Calculated properties

| compound | space group | case | expt. | theory | remark | result |
|---|---|---|---|---|---|---|
| Ge2IrPt7Si6 | No. 6 | - | - | r2SCAN | - | cell volume per atom 15.3 Å³/atom |
| KAuCl2 (potassium gold chloride) | No. 38 | - | - | SevenNet-l3i5 (machine-learned potential) | - | cell volume per atom 26.9 Å³/atom |
| intermetallic Ag6ZnSn | No. 25 | - | - | PET-MAD-S 1.6 (machine-learned potential) | - | minimum optical phonon frequency ω_min at the Γ point (imaginary modes negative) 63.09 cm^-1 |
| PdNi | R-3m | +1% biaxial strain in the (0001) plane | - | WC | - | density of electronic states g(E) within roughly 0.2 eV on either side of the Fermi level 1.578 states/eV per atom; average Fermi velocity 2.884 10⁵ m/s; spin polarization around the Fermi energy -79.21 %; largest on-site spin moment 0.820 Bohr magnetons; strain-induced change in total energy 3.161 meV/atom; half-trace of the in-plane stress tensor (compression negative) 4.185 GPa |
| ferroelectric LN | - | +2.4% [0001] uniaxial strain | - | PBE | - | average transverse strain -0.563 % |
| defect chalcopyrite cadmium gallium selenide | No. 82 | +2% (110) biaxial strain | unstrained CdGa2Se4 (I-4): volume = 25.28 Å³/atom (diffraction) | SevenNet-l3i5+D3(BJ) (machine-learned potential) | - | cell volume per atom 26.2 Å³/atom |
| RbCuO (rubidium copper oxide) | No. 139 | starting from the I-4m2 structure | - | revPBE+D3(BJ) | - | formation energy from the elements -0.87 eV atom⁻¹ |
| LuLaTe6 (lutetium lanthanum telluride) | - | 2D slab, +1.2% in-plane biaxial strain | - | PBE | - | calculated energy gap 0.00 eV |
| 3C-barium ruthenate | - | - | a = 4.006 Å (powder X-ray diffraction) | PBEsol | - | a-axis length 3.981 Å; density ρ 7.539 g/cc; average nearest-neighbor distance ⟨d_NN⟩ 2.155 Å; shortest Ru nearest-neighbour distance 1.990 Å; longest Ru bond length in the first coordination shell 1.990 Å |
| SiSnO4 | Cmmm | - | - | PBE | - | cell volume per atom 10.2 Å³/atom |
| AgNi2Sn | Fm-3m | - | - | PBEsol | - | cell volume per atom 14.1 Å³/atom |
| InAlSb2 (indium aluminum antimonide) | No. 115 | pressurized to 8 GPa | - | HSE06@PBE | - | calculated energy gap 1.27 eV |
| Hg2Zn3S4Se | R3m | - | - | Stillinger-Weber (force field) | - | polycrystalline shear modulus in the Voigt-Reuss-Hill approximation 29.26 GPa; Hill-averaged Young's modulus 78.29 GPa; elastic stiffness coefficient c11 121.8 GPa; elastic stiffness coefficient c12 59.64 GPa; elastic stiffness coefficient c13 57.65 GPa; elastic stiffness coefficient c33 130.5 GPa |
| Gd2O3 | P-4m2 | - | - | AM05+U | - | largest on-site spin moment 6.861 Bohr magnetons |
| ScGa2In3N6 (scandium gallium indium nitride) | No. 12 | +2% [001] uniaxial strain | - | PBEsol | - | average electron effective mass 0.13 mₑ |
| Cu3NbSe2S2 | Cmm2 | +1% biaxial strain in the (001) plane, other dimensions held | - | PBE | - | average electron effective mass 1.14 mₑ |
| ScMg2TaS6 (scandium magnesium tantalum sulfide) | No. 225 | - | - | PBE | - | density of electronic states g(E) within roughly 0.2 eV on either side of the Fermi level 0.378 states/eV per atom |
| Li8VO6 (lithium vanadium oxide) | No. 148 | biaxially strained by +2.25% in the (0001) plane, cell otherwise fixed | - | PW91 | doubtful | spin polarization around the Fermi energy 98.93 % |
| ScTaC2 (scandium tantalum carbide) | No. 166 | - | - | PBEsol | - | formation energy from the elements -0.75 eV atom⁻¹ |
| ScInGa2O6 (scandium indium gallium oxide) | No. 164 | -2% (10-10) biaxial strain | - | PBEsol | - | strain-induced change in total energy 8.388 meV/atom; half-trace of the in-plane stress tensor (compression negative) -5.742 GPa |
| AuCuSbBi | P3m1 | - | - | PBEsol | without LO-TO splitting | highest phonon wavenumber at q = 0 (without LO–TO splitting) 196 cm^-1 |
| FeGaF5 (iron gallium fluoride) | No. 63 | - | - | PBE+U | - | magnetization M 0.00 Bohr magnetons per atom |
| Sc3PbC (scandium lead carbide) | No. 221 | - | - | WC | - | isotropic Poisson ratio (VRH) 0.188; polycrystalline longitudinal sound velocity 5.784 km/s; polycrystalline transverse sound velocity 3.584 km/s; Debye temperature from elastic wave velocities 446.0 K |
| double perovskite AlO6SbSr2 | - | - | - | PBE | - | cell volume per atom 12.1 Å³/atom |